With r²SCAN, we obtain for Ni(CN)2 (space group Fmm2) a volume of 16.3 Å³ per atom. Calculations on TaBS (space group #160) with HSE06 yield a band gap by HSE06 of 0.00 eV. With r2SCAN+rVV10, we obtain for Eu$_4$Cl$_7$F (space group #31) a computed least direct gap of 1.16 eV. With r2SCAN+rVV10, we obtain for Rb$_2$CuBeCl$_6$ (space group #11) a formation energy of -1.65 eV per atom. With r²SCAN, we obtain for KCuGaF$_6$ (space group #99) a density of 3.83 g/cm³, an energy above competing phases of 38 meV/atom and a cohesive energy of 4.02 eV/atom. With r2SCAN+rVV10, we obtain for c-sodium thioantimonate a magnetic moment of 0.00 μB per atom. With r2SCAN+rVV10, we obtain for Cs2PdCl6 (space group I4/mmm) a density of 3.84 g/cm³ and a cohesive energy of 2.96 eV/atom. With r²SCAN, we obtain for Rb2HfO3 (space group Cmcm) a density of 5.69 g/cm³ and a cohesive energy of 5.43 eV/atom. With r2SCAN+U, we obtain for UNa2F6 (space group Fddd) (remark: the magnetic order is undecided) a largest atomic moment of 1.66 μB, a magnetisation of 0.15 T and a lead of parallel spins over the best other order of 0.0 meV per magnetic atom. Calculations on TmScTeS$_2$ (space group #44) with r²SCAN (remark: 4f moments left out) yield a magnetic moment of 0.00 μB per atom. Calculations on Pd$_2$SBr$_2$ (space group #141) with r2SCAN+rVV10 yield a magnetic moment of 0.00 μB per atom. With PBE, we obtain for Mg$_2$NiN$_2$ (space group #139) a computed band gap of 0.00 eV. With PBE, we obtain for Na$_5$AgO$_4$ (space group #63) a magnetic moment of 0.00 μB per atom. Calculations on Ba$_2$BiScO$_6$ (space group #148) (spin polarization neglected) with PBE yield a volume of 15.1 Å³ per atom. With r²SCAN, we obtain for Ca2ZrTe4 (space group Cmmm) a volume of 34.9 Å³ per atom. With r²SCAN, we obtain for NbNi2Rh (space group Pmmn) a formation energy of -0.38 eV per atom. With r²SCAN, we obtain for TmPd6Sb (space group P4/mmm) a volume of 16.4 Å³ per atom. Calculations on TlAlAs2O6 (space group P21) with r2SCAN+rVV10 yield a shear modulus of 17 GPa and a Young's modulus of 42 GPa. Calculations on ordered Ba$_{0.5}$Sr$_{0.5}$MoO$_3$ (space group #123) (spin polarization neglected) with r²SCAN yield a shear modulus of 91.6 GPa and a Young's modulus of 238 GPa. Calculations on EuLu2ZnAl2 (space group I4/mmm) with r²SCAN yield a volume of 22.9 Å³ per atom. Experimentally, BeP2O6 (P21/c) has a volume of 11.51 Å³/atom (diffraction). With r2SCAN+rVV10, we obtain for beryllium metaphosphate (BeP$_2$O$_6$) (space group #15) a volume of 13.6 Å³ per atom. Calculations on Mn$_2$CrCl$_6$ (space group #12) with r2SCAN+U (remark: the magnetic order is undecided) yield a magnetic moment of 0.00 μB per atom. With r2SCAN+rVV10, we obtain for rubidium hexafluoronickelate(IV) (Rb$_2$NiF$_6$) (space group #225) a formation energy of -2.53 eV per atom. With PBE, we obtain for BaTe$_2$O$_6$ (space group #63) a volume of 15.4 Å³ per atom. With r2SCAN+D4, we obtain for Hg$_3$AlI$_4$ (space group #2) a magnetic moment of 0.00 μB per atom. With r²SCAN, we obtain for La$_2$MgAg$_2$ (space group #71) a magnetic moment of 0.00 μB per atom. Calculations on ThPt$_2$Si (space group #63) with r²SCAN yield a magnetic moment of 0.00 μB per atom. With HSE06, we obtain for BaW2O7 (space group R-3m) a computed band gap of 6.10 eV. With r2SCAN+U, we obtain for LaMnO3 (space group P21/c) a magnetic moment of 0.80 μB per atom. With r2SCAN+rVV10, we obtain for Li2CdAs2 (space group P63mc) a volume of 20.6 Å³ per atom. Measurements on RbAu (Pm-3m) find a volume of 34.64 Å³/atom (diffraction). With PBE, we obtain for rubidium auride (RbAu) (space group #223) a volume of 76.5 Å³ per atom. With r²SCAN, we obtain for Ti5P3 (space group P63/mcm) a computed band gap of 0.00 eV.